First-principles data

crystal	symmetry	system	functional	remark	result	measured
rutile VO₂	#136	-	PET-OMAD-S (machine-learned potential)	-	volume per atom 9 Å^3/atom	volume = 9.77 Å³/atom (diffraction)
SnSe	#139	Al_Sn, doped with 12.5% aluminum and biaxially strained by +0.75% in the (001) plane	rev-vdW-DF2	-	unit-cell edge length a 4.293 Å; lattice constant c 5.947 Å; mean distance between the dopant and its 6 nearest neighbours 2.885 Å; change in average atomic volume -1.204 %	-
rutile TiO2	P42/mnm	(100) surface, 4.6 Å film	GGA-PBE	-	ionization potential 8.0 eV	TiO2 (P42/mnm): ionisation energy = 8.2 eV ((110) face)
In2GaAlO6	Cm	-	GGA-PBEsol	-	calculated largest energy gap near the Fermi level 1.746 eV; calculated energy gap between occupied and unoccupied states 1.746 eV	-
fct FePt	-	(110) face, t_film = 5.7 Å	GGA-PBE	doubtful	spin polarization ratio near the Fermi energy -52.94 %	-
SnBiSbTe₄	#160	-	rev-vdW-DF2	-	volume per atom 33 Å^3/atom	-
Be₂TeSe	#115	-	PBE+D3(BJ)	-	average high-frequency dielectric constant 6.878; static refractive index n(0) averaged over directions 2.623	-
BaSrPI	#160	(112̄0) face, t_film = 6.9 Å	GGA-PBEsol	-	ionization potential 3.1 eV	-
rock salt YN	-	P_N, on 1 of 16 sublattice sites	GGA-PBE	-	unit-cell edge length a 4.959 Å; mean distance between the dopant and its 6 nearest neighbours 2.615 Å; change in average atomic volume 3.369 %	-
In₂S₃	#148	(112̄0) face, t_film = 12.9 Å	r²SCAN	doubtful: it includes the strain energy of another functional's geometry	surface energy per unit area 0.4 J/m^2	-
Ni2GeSi	-	(100) film, about 9 Å thick, with Sn for the outermost Ge	GGA-PBE	-	near-Fermi-level density of states (DOS, window half-width ≈ 0.2 eV) 0.345 states/eV per atom	-
IrGe	#62	(001) face, t_film = 12.5 Å	r²SCAN	doubtful: the average over energy may be far from the value at the Fermi level itself, and can even change the other way	near-Fermi-level density of states (DOS, window half-width ≈ 0.2 eV) 0.375 states/eV per atom	-
HgZn3S4	P3m1	(11-20) surface, 5.8 Å film	HSE06@PBE	-	calculated band gap 3.2 eV	-
quartz-type BeF₂	#152	Ga_Be, on 1 of 9 sublattice sites	MACE-MPA-0 (machine-learned potential)	-	energy of substitution 4.1 eV	-
Ni₆GaSn	#187	V_Ni⁰ (site 2 of 2), supercell of 24 atoms	DFT-LDA	-	near-Fermi-level density of states (DOS, window half-width ≈ 0.4 eV) 0.899 states/eV per atom	-
Hf₆CoBi₂	#189	-	MS2	-	near-Fermi-level density of states (DOS, window half-width ≈ 0.4 eV) 0.714 states/eV per atom	-
InGaSSe	#160	2D sheet, 3L	DFT-LDA	doubtful	ionization potential 4.9 eV	-
CdSb	#61	(010) face, t_film = 12.2 Å	r²SCAN	-	ionization potential 4.6 eV	-
rutile GeO₂	-	(100) face, t_film = 11.2 Å	PBE+D3(BJ)	-	calculated smallest direct gap 1.798 eV	bulk GeO2 (rutile, P42/mnm): band gap = 4.68 eV (10 K, optical absorption)
SiO₂	-	slab cut parallel to the (0001) plane, approximately 7 Å thick, with S on the outermost O sites	HSE06@PBE	-	calculated band gap 4.2 eV	-
Sb2S3	Pnma	sheet, 1 layer	PBE+D3(BJ)	-	energy of cleavage 0.6 J/m^2	-
CoNi2Si6	P-3m1	(11-20) surface, 7.6 Å film	DFT-LDA	-	E_vac − EF 5.0 eV	-
Mg₃ZnSe₄	#221	-	GGA-PBE	-	bulk modulus K 63 GPa	-
MgZn₃S₄	#156	(112̄0) face, t_film = 9.6 Å	RPBE	-	calculated band gap 3.3 eV	Zn0.75Mg0.25S (alloy, P63mc): band gap = 3.95 eV (film, 300 K, optical transmission)
SnPb₃S₄	#221	-	MS2	doubtful: it includes the strain energy of another functional's geometry	ΔHf -0.5 eV/atom	-
SnO	-	2D sheet	GGA-PBEsol	-	ionization potential 5.5 eV	-
WTiSe4	Pmma	-	PBE+D3(BJ)	-	ΔHf -0.7 eV/atom	-
zinc blende CoN	-	(110) face, t_film = 7.5 Å	GGA-PBE	-	E_vac − EF 5.1 eV	-
cobalt pentlandite (Co₉S₈)	-	Mn_Co (6-fold site), on 1 of 18 sublattice sites	GGA-PBEsol	-	energy of substitution 0.0 eV	-
Ge₂Sb₂Se₅	#8	-	PET-MAD-S 1.6 (machine-learned potential)	-	volume per atom 27 Å^3/atom	-
NbW2Mo	P2/m	Hf substituting for Nb, under +1% of biaxial strain in the (001) plane (on the ordered crystal's own axes), 25% Hf	WC	-	near-Fermi-level density of states (DOS, window half-width ≈ 0.4 eV) 0.484 states/eV per atom	-
Au₃AgIn	#156	-	GGA-PBE	-	volume per atom 21 Å^3/atom	-